Calculated properties

Q: What does LDA give for In2PCl (space group P-6m2) (remark: doubtful: it includes the strain energy of another functional's geometry)?
A: The heat of formation is -0.19 eV/atom.

Task: estimate the PBEsol result for ordered Sc0.75In0.25N (space group Pmmm).
Answer: cell volume per atom 11.5 A^3/atom

Q: What does PET-OMat-S (machine-learned potential) give for Zn3InAlO6 (space group R3m) (-2% biaxial strain in the (0001) plane)?
A: The strain energy is 7.674 meV atom⁻¹ and the mean in-plane normal stress in the tension-positive convention is -5.316 GPa.

Q: What does PBE give for AgHgAsS3 (space group Cc) (+1% biaxial strain in the (001) plane, other dimensions held)?
A: The theoretical Eg^dir is 1.290 eV.
Experimentally, unstrained AgHgAsS3 (Cc) has an optical gap of 1.9 eV (at an unstated temperature).